Simulation summary

Q: What does HSE06@PBE give for the (100) surface of Ga2AlPAs2 [I-4m2] (5.9 Å film)?
A: The conduction band minimum below the vacuum level is 4.76 eV.

Q: What does DFT (PBEsol) give for the (11-20) facet of InGaNAs [#156] (5.6 Å film)?
A: The conduction band minimum below the vacuum level is 4.70 eV.

Task: estimate the r2SCAN meta-GGA result for the (010) facet of monoclinic lithium metazirconate [#15] (4.5 Å film).
Answer: conduction band minimum below the vacuum level 2.73 eV

Q: What does DFT (PBE) give for the (10-10) facet of ScInGa<sub>2</sub>O<sub>6</sub> [#164] (11.5 Å film)?
A: The conduction band minimum below the vacuum level is 4.41 eV.

Task: estimate the DFT (PBE) result for the (100) surface of monoclinic AlGaO3 [C2/m] (5.9 Å film).
Answer: conduction band minimum below the vacuum level 3.92 eV

Q: What does DFT (PBEsol) give for the (11-20) surface of MnHgSeTe [P3m1] (6.6 Å film) (remark: not the ground state)?
A: The conduction band minimum below the vacuum level is 4.61 eV.

Task: estimate the HSE06@PBE result for a nanosheet of ordered GaSe<sub>0.5</sub>S<sub>0.5</sub> [#156] (4 layers) (remark: doubtful).
Answer: conduction band minimum below the vacuum level 4.30 eV

Q: What does RPBE+D3 give for a sheet of SnSe2?
A: The conduction band minimum below the vacuum level is 5.11 eV.

Experiment gives the (110) surface of ZnS (F-43m) an electron affinity of 3.8 eV ((110) face, photoemission ionisation energy minus band gap).
Task: estimate the DFT (PBE) result for the (110) facet of zinc-blende ZnS [#216] (15.4 Å film).
Answer: conduction band minimum below the vacuum level 3.84 eV

Q: What does r2SCAN meta-GGA give for the (11-20) facet of AlCu<sub>2</sub>InO<sub>4</sub> [#164] (7.8 Å film)?
A: The conduction band minimum below the vacuum level is 3.94 eV.

Measurements on SnO (P4/nmm) find an electron affinity of 3.8 eV (printed film about 4 nm thick, UPS).
Task: estimate the rev-vdW-DF2 result for a nanosheet of alpha-stannous oxide (3 layers).
Answer: conduction band minimum below the vacuum level 3.98 eV

Q: What does DFT (PBEsol) give for the (100) facet of Hg<sub>2</sub>ZnSeTe<sub>2</sub> [#44] (4.4 Å film)?
A: The conduction band minimum below the vacuum level is 3.83 eV.

Experimentally, In2O3 (Ia-3) has an electron affinity of 4.5 eV.
Q: What does PBEsol+D3 give for the (0001) facet of corundum-type indium sesquioxide [#167] (9.7 Å film)?
A: The conduction band minimum below the vacuum level is 5.46 eV.

When the (100) surface of Ga2O3 (C2/m) is measured, the electron affinity is 4 eV (single crystal, (100) face, photoemission spectroscopy).
Task: estimate the HSE06@PBE result for the (100) facet of β-gallia (17.9 Å film).
Answer: conduction band minimum below the vacuum level 4.43 eV

Experimentally, BaSe (cubic, Fm-3m) has an electron affinity of 0.95 eV (298 K).
Q: What does DFT (PBEsol) give for the (110) surface of rock-salt BaSe [Fm-3m] (13.9 Å film)?
A: The conduction band minimum below the vacuum level is 2.31 eV.

Q: What does HSE06@PBE give for the (11-20) facet of SnGeSi<sub>4</sub> [#156] (8.1 Å film, hydrogen-capped)?
A: The conduction band minimum below the vacuum level is 3.21 eV.

Q: What does PBE+D3(BJ) give for the (100) facet of Cu<sub>2</sub>GaBS<sub>4</sub> [#82] (12.7 Å film)?
A: The conduction band minimum below the vacuum level is 4.24 eV.

Task: estimate the HSE06@PBE result for the (0001) facet of beta-tin(IV) nitride [#176] (3.4 Å film).
Answer: conduction band minimum below the vacuum level 4.68 eV

Q: What does r2SCAN meta-GGA give for the (100) facet of SrRu<sub>2</sub>As<sub>2</sub> [#139] (4.2 Å film)?
A: The conduction band minimum below the vacuum level is 4.46 eV.

Q: What does PBE+D3(BJ) give for the (010) surface of GaAl2P3 [Cc] (17.5 Å film)?
A: The conduction band minimum below the vacuum level is 4.44 eV.

Q: What does HSE06@PBE give for the (11-20) facet of Li<sub>2</sub>NbBiO<sub>6</sub> [#148] (5.2 Å film)?
A: The conduction band minimum below the vacuum level is 5.28 eV.

Task: estimate the HSE06@PBE result for the (100) facet of KMgBi [#129] (9.7 Å film).
Answer: conduction band minimum below the vacuum level 2.71 eV

Q: What does DFT-LDA give for the (010) facet of monoclinic KO<sub>3</sub>Cl (16.8 Å film)?
A: The conduction band minimum below the vacuum level is 1.86 eV.

In the lab, SiO2 (amorphous) shows an electron affinity of 0.9 eV (300 K, approximate).
Task: estimate the DFT (PBEsol) result for the (100) facet of silicon dioxide (SiO<sub>2</sub>) [#4] (8.7 Å film).
Answer: conduction band minimum below the vacuum level 3.09 eV